Computed values

* 4H-SnS2 (space group P63mc), sheet, 4 layers: PBE+D3(BJ) (remark: doubtful) electron affinity 5.33 eV; vs measured: SnS2 (P-3m1): electron affinity 4.16 eV (single crystal, 300 K, slight surface contamination, possible band bending, XPS and IPES)
* NbSiAs, (100)-oriented film, approximately 10 Å thick: DFT-PBEsol work function 4.52 eV
* SnGeSe4 (space group C2/m), sheet, 1 layer: PET-OMAD-S+D3(BJ) (machine-learned potential) energy of formation -0.11 eV/atom
* orthorhombic ZnHg₂SeTe₂ (1 0 0) (space group Imm2), 8.8 Å thin film: PBE+D3(BJ) electron affinity 4.28 eV
* tetragonal Al₄Ba (space group I4/mmm), neutral point defect V_Ba, 25-atom simulation cell, Ba-rich chemical potentials: DFT-PBEsol defect formation energy 3.32 eV
* hexagonal Nb₄TaN₅ (space group P6̄m2): MS2 density of states within about 0.4 eV of the Fermi level 0.091 states/eV per atom
* orthorhombic Sb₂Se₃ (space group Pnma), isolated sheet, 2-layer: PBE+D4 electron affinity 4.20 eV; vs measured: Sb2Se3 (Pnma): electron affinity 4.15 eV
* orthorhombic In₂BAs₃ (space group Imm2): PET-OMAD-S (machine-learned potential) volume 22.5 Å³/atom
* cubic Cd₃ZnTe₄ (space group Pm3̄m): PET-OMAD-S (machine-learned potential) bulk modulus 60 GPa
* CuNbO3 (space group C2/m), (100) surface, 5.1 Å film: AM05 calculated smallest direct gap 1.925 eV; vs measured: bulk CuNbO3 (Pc): band gap 1.57 eV (powder, diffuse reflectance)
* orthorhombic LiNaS₃ (space group Cmc2₁): DFT-PBE hole mass (harmonic mean over directions) 1.385 m_e
* monoclinic GaInSe₂ (space group Cm), isolated sheet, layer number N = 1: PBE+D3(BJ) mean distance to the nearest neighbour 2.535 Å, height between the outermost atoms 5.329 Å, lattice constant a 3.892 Å, lattice constant b 20.27 Å